Simulation summary

Task: estimate the LDA result for a two-dimensional crystal of HfSSe (C2/m) (2L).
Answer: conduction band minimum below the vacuum level 5.5 eV

Task: estimate the optB88-vdW result for AlInNSb (P3m1).
Answer: calculated E_gap 0.0 eV

Q: What does PET-OMat-S (machine-learned potential) give for O₆Si₂Ti (C2)?
A: The highest Γ-point phonon frequency of the simulation cell is 1096 1/cm and the mixing enthalpy with respect to P3121 SiO₂ and P3121 TiO₂ is 4.308 meV per atom.

Task: estimate the HSE06@PBE result for the (010) surface of HfSiO4 (Cmmm) (6.5 Å film).
Answer: calculated E_gap 3.9 eV
When bulk HfSiO4 (amorphous) is measured, the band gap is 6.0 eV.

Task: estimate the PET-OMat-S+D3(BJ) (machine-learned potential) result for a two-dimensional crystal of O₅TaV (P2₁/m) (2L).
Answer: cleavage energy Ecl 0.5 J m-2

Q: What does PBEsol give for Na3P2NO6 (Imm2)?
A: The isotropic shear modulus μ (Hill approximation) is 9.88 GPa, the polycrystalline Young's modulus (Hill) is 25.96 GPa, the highest Γ-point phonon frequency of the simulation cell is 1313 1/cm, the mixing enthalpy with respect to Imm2 NaNO₂ and Imm2 NaPO₂ is 1.486 meV per atom, the νH is 0.314 and the longitudinal sound speed in the polycrystalline material is 4.015 km/s.

Task: estimate the PBE result for ordered AlP₀.₄As₀.₆ (R3m).
Answer: harmonic average of the effective mass of holes over crystal directions 0.305 m0

Q: What does optB86b-vdW give for GeSc₂SeTe₃ (Imm2) (remark: doubtful: it includes the strain energy of another functional's geometry)?
A: The enthalpy of formation is -0.9 eV/atom.

Task: estimate the r2SCAN result for the (001) facet of cobalt aluminide (C2/m) (d_slab = 3.9 Å) (remark: doubtful: it includes the strain energy of another functional's geometry).
Answer: surface energy σ 2.0 J m-2

Q: What does PBEsol give for the (010) surface of Zn3STe2 (Cm) (6.3 Å film)?
A: The conduction band minimum below the vacuum level is 3.7 eV.

Q: What does LDA give for the (10-11) surface of hexagonal La2O2S (P-3m1) (6.2 Å film) (remark: doubtful: it includes the strain energy of another functional's geometry)?
A: The surface energy σ is 0.7 J m-2.

Q: What does r2SCAN give for the (010) facet of Cd₂HgSTe₂ (Imm2) (d_slab = 8.9 Å)?
A: The average nearest-neighbor distance ⟨dNN⟩ is 2.657 Å, the slab thickness between the outermost nuclei is 7.296 Å and the shortest nearest-neighbor distance is 2.506 Å.

Q: What does PBEsol give for silver(I) arsenate (P-43n)?
A: The volume per atom is 14 Å^3/atom.
In experiments on it, the volume is 14.31 Å³/atom (diffraction).

Q: What does r2SCAN give for Ga4Al2P3As3 (P3m1)?
A: The a-axis lattice constant is 3.923 Å and the unit cell dimension c is 19.41 Å.

Task: estimate the rVV10 result for a neutral vacant Ge site in Bi₂GeTe₄ (R3m) (28 atoms per supercell, pure elements as reference).
Answer: formation energy 1.3 eV

Q: What does PBEsol give for In8N2SbPAs4 (P1)?
A: The enthalpy of formation is 0.0 eV/atom.

Q: What does PBE give for the (001) facet of face-centered cubic magnesium metal (d_slab = 15.8 Å)?
A: The density of states within about 0.2 eV of the Fermi energy is 0.540 states/eV per atom.

Task: estimate the LDA result for NiPt (R-3m).
Answer: a-axis lattice constant 2.664 Å, unit cell dimension c 12.44 Å, crystallographic density Dx 16.54 g/cc, average nearest-neighbor distance ⟨dNN⟩ 2.581 Å and shortest nearest-neighbor distance 2.581 Å

Task: estimate the PBEsol result for the (11-20) facet of ferroelectric LN (R3c) (d_slab = 5.1 Å).
Answer: average nearest-neighbor distance ⟨dNN⟩ 1.853 Å, slab thickness between the outermost nuclei 4.733 Å and shortest nearest-neighbor distance 1.785 Å

Task: estimate the PBE0 result for Ga2Al2SiO8 (C2/m).
Answer: calculated E_gap 6.2 eV

Task: estimate the PBEsol result for TaVRu2 (P4/mmm).
Answer: lowest optical phonon frequency at Γ (imaginary shown as negative) 112.5 1/cm

Task: estimate the PBEsol result for the (100) facet of H₂KN (P4₂/ncm) (d_slab = 5.0 Å).
Answer: surface energy σ 0.1 J m-2

Q: What does rev-vdW-DF2 give for a two-dimensional crystal of rhombohedral graphite (carbon) (4L)?
A: The average nearest-neighbor distance ⟨dNN⟩ is 1.423 Å, the height difference Δz between the highest and lowest atoms is 10.02 Å and the mean interlayer distance is 3.341 Å.

Q: What does r2SCAN+D3(BJ) give for a two-dimensional crystal of trigonal antimony triiodide (2L) (remark: doubtful)?
A: The harmonic average of the effective mass of holes over crystal directions is 2.471 m0.

Q: What does MACE-MPA-0 (machine-learned potential) give for HfZrAs4 (Pmn21)?
A: The volume per atom is 19 Å^3/atom.

Q: What does PBEsol give for the (001) facet of Al₃Ni₂Rh (C2/m) (d_slab = 6.2 Å)?
A: The density of states within about 0.2 eV of the Fermi energy is 0.459 states/eV per atom.

Task: estimate the PBEsol result for the (001) facet of CN₂Nb₃ (Immm) (d_slab = 18.8 Å).
Answer: density of states within about 0.2 eV of the Fermi energy 0.426 states/eV per atom

Q: What does r2SCAN give for a neutral vacant C site (next to 1 Si) in CSiSn (P3m1) (24 atoms per supercell, pure elements as reference) (remark: doubtful: it includes the strain energy of another functional's geometry)?
A: The formation energy is 0.9 eV.

Task: estimate the optB88-vdW result for InScSe₃ (P3m1).
Answer: harmonic average of the effective mass of holes over crystal directions 0.402 m0

Task: estimate the SevenNet-0 (machine-learned potential) result for MnFe3 (P-6m2).
Answer: volume per atom 11 Å^3/atom

Task: estimate the PET-OMat-S (machine-learned potential) result for Cl₈K₅MnNa (Immm).
Answer: transverse acoustic velocity vT in polycrystalline form 2.122 km/s and θD from elastic constants 222.6 K

Task: estimate the PBE result for NaIn (Fd-3m).
Answer: density of states within about 0.2 eV of the Fermi energy 0.266 states/eV per atom and average Fermi velocity 7.378 10⁵ m/s